DFT results

| Formula | Symmetry | Case | Theory | Remark | Result | measured |
|---|---|---|---|---|---|---|
| YPb2Ge2 | #164 | - | PET-MAD-S 1.6 (machine-learned potential) | - | lowest optical phonon frequency at Γ (imaginary shown as negative) 44.31 1/cm | - |
| TiSi2O6 | C2/c | - | PBE | - | calculated smallest direct gap 3.494 eV | - |
| Pd3Au3In2 | #166 | - | rev-vdW-DF2 | - | N(E) within ~0.2 eV of EF 0.371 states/eV per atom | - |
| TiSnS4 | #10 | at 4 GPa | PBE+D3(BJ) | - | V/N 18.8 Å^3/atom | - |
| TiTaNbC3 | #156 | in the unit cell of VTaNbC3 | r²SCAN | - | average distance from each atom to its closest neighbor 2.179 Å; mean bond length between the Ti site and its 6 nearest neighbours 2.167 Å | - |
| GaAlO3 | #155 | - | SevenNet-0 (machine-learned potential) | - | V/N 9.4 Å^3/atom | - |
| GaBN2 | #25 | - | rev-vdW-DF2 | - | calculated bandgap 1.96 eV | - |
| W2MoO9 | #65 | -1.5% equibiaxial strain in (001) | PET-MAD-S 1.6 (machine-learned potential) | - | V/N 14.5 Å^3/atom | - |
| CuAs2O4 | P42/mbc | - | r²SCAN | - | highest spin moment of any atom 0.670 Bohr magnetons | - |
| In3AlN4 | #12 | +2% axial strain in the [010] direction | PET-MAD-S 1.6+D3(BJ) (machine-learned potential) | - | V/N 11.5 Å^3/atom | - |
| Pt7Ni | #10 | +2% (001) biaxial strain, out-of-plane dimension fixed | PBEsol | - | average distance from each atom to its closest neighbor 2.717 Å; shortest bond length from Ni to its first coordination sphere 2.675 Å; longest Ni bond length in the first coordination shell 2.799 Å | - |
| TaSiC2 | #156 | - | PET-MAD-S 1.6 (machine-learned potential) | - | V/N 12.2 Å^3/atom | - |
| tetragonal molybdenum dioxide | - | - | PW91 | - | N(E) within ~0.2 eV of EF 0.360 states/eV per atom; spin polarization around the Fermi energy 43.38 %; highest spin moment of any atom 1.608 Bohr magnetons | - |
| Li12Mn4SO11 | Amm2 | +1% biaxial strain in the (010) plane | PET-OMat-S (machine-learned potential) | not the ground state | E_strain 1.199 meV atom⁻¹; ⟨σ∥⟩ (tension positive) 1.660 GPa | - |
| RuCo3Si4 | #146 | -2% equibiaxial strain in (0001) | MACE-MPA-0 (machine-learned potential) | - | V/N 11.2 Å^3/atom | - |
| LaMn4P4 | I4/m | - | PBE | - | formation energy from the elements -0.68 eV per atom | - |
| Al6N5P | P-6m2 | - | PBE+D3(BJ) | - | effective mass of electrons 0.23 m₀ | - |
| Al2SiO5 | C2/c | - | PBEsol | - | V/N 8.5 Å^3/atom | Al2SiO5 (P-1): volume 9.19 Å³/atom (diffraction) |
| Sn3Bi2 | Pn-3m | - | SevenNet-0 (machine-learned potential) | - | formation energy from the elements 0.13 eV per atom | - |
| WMo2N3 | #194 | -2.4% (0001) biaxial strain, out-of-plane dimension fixed | PET-OMat-S (machine-learned potential) | - | E_strain 30.14 meV atom⁻¹; ⟨σ∥⟩ (tension positive) -21.20 GPa | - |
| PbSi3C4 | #156 | +0.75% axial strain in the [11-20] direction | r2SCAN0 | - | calculated smallest direct gap 2.743 eV | - |
| cadmoselite (cadmium selenide) | - | - | LDA | - | incompressibility 58 GPa | bulk modulus 53.7 GPa (wurtzite) |
| SnSeTe | P3m1 | - | optB88-vdW | - | incompressibility 48 GPa | - |
| HgZnSSe | #156 | - | PBE | - | V/N 25.2 Å^3/atom | - |
| BaCaLuAsO6 | #216 | - | PBE | doubtful | hole effective mass (harmonic mean over directions) 1.295 m₀ | - |
| tin dioxide | #154 | - | HSEsol | - | calculated bandgap 3.25 eV | SnO2 (P42/mnm): band gap 3.6 eV (300 K, optical) |
| Sc4AlGaN6 | C2/m | +2.4% biaxial strain in the (001) plane, other dimensions held | PBEsol | - | lowest optical phonon frequency at Γ (imaginary shown as negative) -35.40 1/cm; average ε∞ 9.569; direction-averaged n(0) 3.094 | - |
| HgPb2Sn | #8 | at 6 GPa | LDA (VWN) | - | electronic density of states at the Fermi level N(EF) 0.457 states/eV per atom; average vF 11.04 10⁵ m/s | - |
| magnesium silicon phosphide | #33 | - | PBE | - | V/N 21.5 Å^3/atom | MgSiP2 (I-42d): volume 20.65 Å³/atom (diffraction) |
| Na2TaNbO6 | #99 | - | PBE | - | calculated bandgap 1.71 eV | - |
| Au2InSn | P4/mmm | - | PBE | - | formation energy from the elements -0.07 eV per atom | - |
| stannite copper zinc silicon sulfide | #121 | - | MACE-MPA-0 (machine-learned potential) | - | incompressibility 78 GPa | - |